When Ta2O5 [Cmmm] (+1.6% biaxial strain in the (001) plane) is calculated with HSE06@PBE, the computed VBM–CBM gap is 3.96 eV. In experiments on unstrained Ta2O5 (phase not stated), the band gap is 4.2 eV (300 K).

We ran r2SCAN on Au (gold) [I4/mmm] and found that its computed VBM–CBM gap is 0.00 eV. When Au (Fm-3m) is measured, the band gap is 0 eV (a metal, no gap).

We ran PBE on Ta5Ge3 [I4/mcm] (+2.4% biaxial strain in the (001) plane) and found that its computed VBM–CBM gap is 0.00 eV. Experiment gives unstrained Ta5Ge3 (α, I4/mcm) a band gap of 0 eV (metallic, no gap).

We ran PBEsol on wurtzite InN [P63mc] (-1% biaxial strain in the (11-20) plane) and found that its computed VBM–CBM gap is 0.00 eV. Experiment gives unstrained InN (wurtzite, P63mc) a band gap of 0.7 eV (298 K, approximate).

When CuFNSc [P3m1] is calculated with WC, the computed VBM–CBM gap is 0.82 eV.

We ran GW (G0W0@LDA) on 2H-silicon carbide [P6<sub>3</sub>mc] (+0.75% biaxial strain in the (0001) plane) and found that its computed VBM–CBM gap is 3.27 eV. When unstrained SiC (2H, P63mc) is measured, the band gap is 3.2 eV.

When GaN<sub>2</sub>Sc [P3m1] (on the lattice of GaAlN2) is calculated with GW (G0W0@PBE), the computed VBM–CBM gap is 4.11 eV.

We ran BLYP on As<sub>2</sub>CaZr [R-3m] and found that its computed VBM–CBM gap is 0.00 eV.